Q: What does MACE-MPA-0 (machine-learned potential) give for low-cristobalite aluminium phosphate?
A: The volume is 16 Å³/atom.
Experimentally, AlPO4 (P3221) has a volume of 12.88 Å³/atom (298 K, diffraction).